Computed values

At the SevenNet-0 (machine-learned potential) level, WCo (space group P-6m2, #187) (remark: without LO-TO splitting) shows a highest zone-center phonon of 221 cm-1.
According to PET-MAD-S 1.6 (machine-learned potential), ordered ZnTe0.75Se0.25 (space group P-43m, #215) (remark: without LO-TO splitting) has a highest zone-center phonon of 189 cm-1.
According to PET-OMat-S (machine-learned potential), Li12WMoN8 (space group P-4m2) (remark: without LO-TO splitting) has a highest zone-center phonon of 891 cm-1.
At the PBEsol level, dolomite CaMgC2O6 (space group R-3, #148) (remark: without LO-TO splitting) shows a highest zone-center phonon of 1442 cm-1. As measured, CaMgC2O6 (R-3) has a highest zone-centre phonon of 1441 cm⁻¹ (295 K, Raman).